{"formula": "CdI2-type hafnium(IV) telluride", "xc": "r2SCAN+rVV10", "bulk modulus [GPa]": 28}
{"formula": "rhombohedral MnUF6", "sg": "R-3", "xc": "r2SCAN+rVV10", "bulk modulus [GPa]": 25}
{"formula": "tetragonal TiNbIn2", "sg": "P4/mmm", "xc": "r2SCAN", "bulk modulus [GPa]": 121}
{"formula": "PbVO3", "sg": "P4mm", "xc": "r2SCAN", "bulk modulus [GPa]": 65}
{"formula": "VCr2B2", "sg": "Pmma", "xc": "r2SCAN", "bulk modulus [GPa]": 211}
{"formula": "Cs2KBi", "sg": "P63/mmc", "xc": "r2SCAN+rVV10", "bulk modulus [GPa]": 11}
{"formula": "tetragonal LaAuSb2", "sg": "P4/nmm", "xc": "r2SCAN+rVV10", "bulk modulus [GPa]": 73}
{"formula": "orthorhombic RbHgScF6", "sg": "Pmmm", "xc": "r2SCAN+rVV10", "bulk modulus [GPa]": 34}
{"formula": "tetragonal YbNiBeSi2", "sg": "I-4m2", "xc": "r2SCAN", "bulk modulus [GPa]": 118}
{"formula": "tetragonal Tl2CdSnSe4", "sg": "I-42m", "xc": "r2SCAN+rVV10", "bulk modulus [GPa]": 31}
{"formula": "tetragonal GdLuSc2Al4", "sg": "P4/mmm", "xc": "r2SCAN", "bulk modulus [GPa]": 73}
{"formula": "orthorhombic uranyl dibromide", "sg": "Pnma", "xc": "r2SCAN+rVV10", "bulk modulus [GPa]": 32}
{"formula": "cubic Pa3BiN", "sg": "Pm-3m", "xc": "r2SCAN", "bulk modulus [GPa]": 133}
{"formula": "cubic GdRu", "sg": "Pm-3m", "xc": "r2SCAN", "bulk modulus [GPa]": 116}
{"formula": "orthorhombic CaV2O5", "sg": "Pmmn", "xc": "r2SCAN", "bulk modulus [GPa]": 80}
{"formula": "V5N2H4", "sg": "I4/mmm", "xc": "PBE", "bulk modulus [GPa]": 168}
{"formula": "tetragonal GdIr2Be2", "sg": "I4/mmm", "xc": "r2SCAN", "bulk modulus [GPa]": 114}
{"formula": "monoclinic dilithium oxalate", "sg": "P21/c", "xc": "r2SCAN+rVV10", "bulk modulus [GPa]": 56}
{"formula": "rhombohedral Ti2CuBe3", "sg": "R-3m", "xc": "r2SCAN", "bulk modulus [GPa]": 135}
{"formula": "YScSe2", "sg": "R-3m", "case": "no spin", "xc": "r2SCAN", "bulk modulus [GPa]": 86}
{"formula": "orthorhombic V3GeC", "sg": "Cmcm", "xc": "r2SCAN", "bulk modulus [GPa]": 212}
{"formula": "rhombohedral Ti2Be3Ga", "sg": "R-3m", "xc": "r2SCAN", "bulk modulus [GPa]": 132}
{"formula": "ScMgSi", "sg": "P-62m", "xc": "r2SCAN", "bulk modulus [GPa]": 78}
{"formula": "ScIrAl", "sg": "Pnma", "xc": "r2SCAN", "bulk modulus [GPa]": 146}
{"formula": "CuZnBeBS4", "sg": "I-4", "case": "no spin", "xc": "PBE", "bulk modulus [GPa]": 94}
{"formula": "rhombohedral Mn2(CN2)N", "sg": "R-3m", "xc": "r2SCAN", "bulk modulus [GPa]": 143}
{"formula": "cubic cerium monosulfide", "sg": "Fm-3m", "xc": "PBE", "bulk modulus [GPa]": 87, "experimental value": "bulk modulus = 82 GPa (static compression)"}
{"formula": "rhombohedral Zr3Be4As", "sg": "R-3m", "xc": "r2SCAN+rVV10", "bulk modulus [GPa]": 127}
{"formula": "EuVO4", "sg": "I41/amd", "xc": "r2SCAN", "bulk modulus [GPa]": 124, "experimental value": "bulk modulus = 119 GPa (powder, high-pressure X-ray diffraction in methanol-ethanol-water)"}
{"formula": "GdFeO3-type BiRhO3", "xc": "r2SCAN+rVV10", "bulk modulus [GPa]": 200}
{"formula": "U2Hf", "sg": "P63/mmc", "case": "no spin", "xc": "r2SCAN", "bulk modulus [GPa]": 116}
{"formula": "cubic VOs", "sg": "Pm-3m", "xc": "r2SCAN", "bulk modulus [GPa]": 296}